CrSiTe3 (space group R-3), two-dimensional crystal, 2 ML by hybrid DFT (HSE06) -> computed band gap 1.02 eV; vs experiment: bulk CrSiTe3 (layered rhombohedral R-3): band gap 0.4 eV (single crystal, 300 K, UV-visible absorption)
TiMo2 (space group Fmmm), (010) surface plane, thickness t = 4.6 Å by r2SCAN+rVV10 (remark: doubtful: it includes the strain energy of another functional's geometry) -> specific surface energy 2.89 J m-2
TiSiO4 (space group Pmn2_1) by DFT (PBEsol) -> average volume per atom 9.1 Å3/atom
Sc2AlN3 (space group P2/m) by hybrid DFT (HSE06) -> computed maximum gap around the Fermi energy 1.478 eV, computed E_LUMO − E_HOMO 1.478 eV
MnNiCl2Br2 (space group C2/m) by r2SCAN+rVV10 -> net spin moment 1.17 μ_B/atom
B2 BeNi, (110) surface plane, thickness t = 9.1 Å by WC -> D(E) averaged from about 0.2 eV below to about 0.2 eV above EF 0.428 states/eV per atom
K6Cl5Br (space group P2/m), (110) surface, 11.8 Å film by PBE+D3 -> conduction band minimum below the vacuum level 1.96 eV
ordered Sc0.5Al0.5N, (11-20)-oriented slab, ~9 Å thick ({110} of the parent cubic lattice), outermost Al replaced by In by DFT (PBEsol) -> conduction band minimum below the vacuum level 3.35 eV
zinc-blende Si0.5Ge0.5, neutral interstitial fluorine, 32-atom simulation cell, Ge-rich chemical potentials by DFT (PBE) (remark: doubtful: it includes the strain energy of another functional's geometry) -> ΔEf -0.99 eV
CdSnO3 (space group C2/m), (100) surface plane, thickness t = 11.6 Å by optB88-vdW -> VBM depth below vacuum 7.02 eV
ordered Ga0.25Al0.75As (space group P2/m), neutral vacancy on the aluminum sublattice (site 1 of 3), pure-element reservoirs, 32-atom supercell by WC (remark: doubtful: it includes the strain energy of another functional's geometry) -> ΔEf 1.76 eV
4H-SiC, neutral silicon on the carbon site (site 1 of 2), 32-atom supercell by HSE06@PBE -> computed maximum gap around the Fermi energy 1.321 eV, computed E_LUMO − E_HOMO 1.321 eV; vs experiment: undoped SiC (4H, P63mc): band gap 3.2 eV (scanning tunnelling spectroscopy)